First-principles data

Compound; Symmetry; Case; Functional; Theoretical lowest direct band-gap energy E_dir [eV]; measured
NaTl₃Br₄; Cmmm; +2% uniaxial strain along [010]; HSE06 hybrid DFT; 2.816; -
La4Ti3O12; R-3; +2.25% biaxial strain in the (0001) plane, other dimensions held; DFT (PBEsol); 2.885; unstrained La4Ti3O12 (R-3): band gap = 3.95 eV (powder, diffuse reflectance onset)
B-Nb2O5; C2/c; -; r2SCAN meta-GGA; 3.199; Nb2O5 (orthorhombic, Pbam): band gap = 3.5 eV
CuAg3Si2Se6; P1; at 1 GPa; HSE06 hybrid DFT; 1.824; -
C₂INO; P1̄; at 8 GPa; HSE06+D3; 1.746; -
TiO2(B); C2/m; -; DFT-LDA; 2.902; TiO2 (anatase, I41/amd): smallest direct gap = 3.5 eV
BaCa₃Se₄; Cmmm; on the lattice of BaCa3S4; DSH; 3.092; -
Ga₂Te₂BrI; Cm; -; r2SCAN meta-GGA; 1.285; -
SiSe₂ (silicon diselenide); Ibam; -; QSGW; 4.372; -
ScAlN₂; Pmmm; -; TASK; 1.512; -
Sn2HfGeN4; Cm; +3% uniaxial strain along [010]; RS-DDH; 2.338; -
AgGa2PTe2; I-4m2; -; PBE0+SOC; 1.397; -
BaBi; P-62m; -; HSE06 hybrid DFT; 0.883; -
chalcopyrite AgAlS2; I-42d; +2.4% biaxial strain in the (001) plane; AM05; 1.879; unstrained AgAlS2 (I-42d): band gap = 3.13 eV (single crystal, room-temperature gap)
ZrSiC₂; P3m1; at 5 GPa; DSH; 1.345; -
PSeCl; P3m1; -; MS0; 1.347; -